First-principles data

orthorhombic indium(II) selenide(001) surface (Pnnm, #58), 10.3 Å thick film
functional: PBEsol+D3(BJ)
computed minimum vertical band gap: 0.639 eV
lab value: bulk InSe (layered): smallest direct gap = 1.42 eV (optical)

monoclinic Hf2SnS6 (C2/m, #12), free-standing 2D crystal, 1L
functional: rSCAN
computed minimum vertical band gap: 1.997 eV

orthorhombic KO4Cl(001) surface (Pnma, #62), 11.2 Å thick film
functional: PBE
computed minimum vertical band gap: 5.436 eV
lab value: bulk KO4Cl (Pnma): band gap = 6.0 eV (approximate value)

Al2S3 (R-3c)
functional: HSE06
computed minimum vertical band gap: 3.723 eV
lab value: Al2S3 (P61): band gap = 4.1 eV

trigonal platinum(IV) sulfide (P-3m1, #164), free-standing 2D crystal, 2L
functional: HSE03
computed minimum vertical band gap: 1.733 eV

zincblende aluminium nitride(110) surface, 9.3 Å thick film
functional: LDA
computed minimum vertical band gap: 3.019 eV
lab value: AlN (F-43m): smallest direct gap = 5.93 eV (film, spectroscopic ellipsometry)

chalcopyrite MgSnAs2(110) surface, 4.3 Å thick film
functional: r2SCAN
computed minimum vertical band gap: 1.582 eV

rhombohedral ordered Mg0.5Zn0.5Te (R3m, #160)
functional: PBE0@PBE
computed minimum vertical band gap: 2.879 eV

monoclinic Bi5SbTe9 (Cm, #8), free-standing 2D crystal, 1L
functional: PBE0@PBE
computed minimum vertical band gap: 2.130 eV

Mg2H2O3 (P-3m1)
functional: PBE0@PBE
computed minimum vertical band gap: 6.591 eV

gallium(III) antimonide, (110) surface slab, around 9 angstroms thick, outermost antimony swapped out for phosphorus
functional: LDA
computed minimum vertical band gap: 0.411 eV

alpha-cristobalite-like carbon dioxide(001) surface, 7.1 Å thick film
functional: r2SCAN
computed minimum vertical band gap: 6.299 eV

Cd2SSe (P3m1), (11-20) surface, 8.6 Å film
functional: PBE+D3(BJ)
computed minimum vertical band gap: 1.700 eV

alpha-tin(II) selenide (Pnma, #62), free-standing 2D crystal, 3L
functional: HSE06@PBE
computed minimum vertical band gap: 1.347 eV
lab value: bulk SnSe (orthorhombic, Pnma): smallest direct gap = 1.2 eV (300 K)

monoclinic ZnGeCl6 (C2, #5), free-standing 2D crystal, 1L
functional: HSE06@PBE
computed minimum vertical band gap: 4.054 eV

CaMg2Sb2 (P-3m1)
functional: PBE
computed minimum vertical band gap: 1.401 eV